Calculated properties

We ran PBE on neutral Si<sub>Ge</sub> (3-fold site) in SnSi<sub>3</sub>C<sub>2</sub>Ge<sub>2</sub> (space group P3m1) (32-atom cell, from the pure elements) and found that its defect formation enthalpy ΔH<sub>f</sub> is -0.16 eV.
We ran PBE on Cd3HgS2Se2 (space group Cm) and found that its bulk elastic modulus is 48 GPa.
We ran PBEsol on pyrite-type PdSe<sub>2</sub> (1 0 0) (6.2 Å film) and found that its work function is 5.04 eV. Experiment gives PdSe2 (puckered pentagonal layered, Pbca) a work function of 4.88 eV (film, 20 layers, Kelvin probe force microscopy).
We ran r2SCAN on Al<sub>2</sub>InB<sub>3</sub>Sb<sub>3</sub>As<sub>3</sub> (space group Cm) and found that its crystal density is 5.037 g/cm^3, its ⟨d<sub>NN</sub>⟩ is 2.298 Å, its length of lattice vector a is 6.760 Å, its unit cell dimension b is 11.75 Å, its length of lattice vector c is 6.935 Å and its conventional unit cell angle β is 108.7 °.
When a (100) surface slab of LaGaAl (about 13 Å thick (on the ordered crystal's own axes), with Sn for the outermost Al) is calculated with LDA (VWN), the density of electronic states g(E) within roughly 0.2 eV on either side of the Fermi level is 0.942 states/eV per atom.
When a two-dimensional crystal of 2H-GaS (3 layers) is calculated with MACE-MPA-0+D3(BJ) (machine-learned potential), the cleavage energy is 0.33 J/m2.
We ran MACE-MPA-0 (machine-learned potential) on neutral V<sub>N</sub> (next to 1 Al, 2 Ga and 1 Sc) in ScGaAl<sub>2</sub>N<sub>4</sub> (space group Pm) (32-atom cell, from the pure elements) and found that its defect formation enthalpy ΔH<sub>f</sub> is 3.06 eV.
We ran PBE on HfMoN<sub>2</sub> (11-20) (space group P-6m2) (8.8 Å film) and found that its work function is 4.07 eV.